Calculated properties

revPBE predicts that tetragonal HfMoN2 [P4/nmm, tetragonal] (remark: doubtful: it includes the strain energy of another functional's geometry) has a heat of formation of -0.74 eV per atom. r²SCAN predicts that GaAl2P2As [Imm2] (+3% shear strain between [001] and [100]) (remark: without LO-TO splitting) has a highest phonon wavenumber at q = 0 (without LO–TO splitting) of 443 1/cm. r²SCAN gives orthorhombic Hf2ZrTiO8 [Pmm2, orthorhombic] (at 4.5 GPa) a calculated bandgap energy of 3.12 eV. HSE06 predicts that trigonal ordered Cd0.5Zn0.5Te [P3m1, trigonal] has a calculated direct gap E_g,dir of 1.457 eV. PBEsol predicts that monoclinic In2Ga3P2As3 [Cm, monoclinic] ((010) biaxial strain, ε = +1%) has a strain energy of 1.948 meV/atom and an average in-plane stress (σ_xx + σ_yy)/2 (tensile > 0) of 1.387 GPa. PBE predicts that In2PAs [P-4m2] (+2.25% shear strain between [001] and [100]) has a lowest ω_opt(Γ) (< 0 if imaginary) of 63.63 1/cm. PBE predicts that antiperovskite Ti3AlN (+3% [110] uniaxial strain, lateral dimensions fixed) has a calculated bandgap energy of 0.00 eV. WC predicts that tetragonal Sr2TiSnO6 [P4/mmm, tetragonal] (at 2 GPa) has a calculated direct gap E_g,dir of 3.093 eV. PBE0@PBE predicts that a 2D form of LiO4Br has a conduction band minimum below the vacuum level of 3.63 eV. PET-OMat-S (machine-learned potential) gives GeSi2 [P3m1] a B_0 of 75 GPa. MACE-MPA-0 (machine-learned potential) gives monoclinic Sc2TaNbO8 [C2, monoclinic] a Voigt–Reuss–Hill shear modulus of 44.20 GPa, an E_VRH of 120.4 GPa, a ν_H of 0.362, a speed of sound (longitudinal, polycrystalline) of 5.851 km s⁻¹, a v_t (polycrystal) of 2.723 km s⁻¹ and a Debye characteristic temperature from elastic data of 405.4 K. BLYP gives cubic NiGeC [F-43m, cubic] (fixed NiSiC cell) a magnetization M of 0.00 μB/atom. PET-OMAD-S (machine-learned potential) gives cubic BaTiO3 [Pm-3m] (+3% uniaxial strain along [111]) an atomic volume of 12.8 A^3/atom. When unstrained BaTiO3 (Pm-3m) is measured, the volume is 13.61 Å³/atom (diffraction). PBEsol gives cubic Y2Si2O7 [Fd-3m, cubic] (at 6 GPa) an atomic volume of 9.8 A^3/atom. In experiments on Y2Si2O7 (C2/m) at ambient pressure, the volume is 12.92 Å³/atom (280 K, diffraction). WC predicts that B2 RuAl [Pm-3m] (+2.4% biaxial strain in the (001) plane, other dimensions held) has a density of states within about 0.2 eV of the Fermi energy of 0.822 states/eV per atom and a mean Fermi speed of 5.384 10⁵ m/s. r²SCAN gives hexagonal ZrSiC2 [P6_3mc, hexagonal] a heat of formation of -0.14 eV per atom.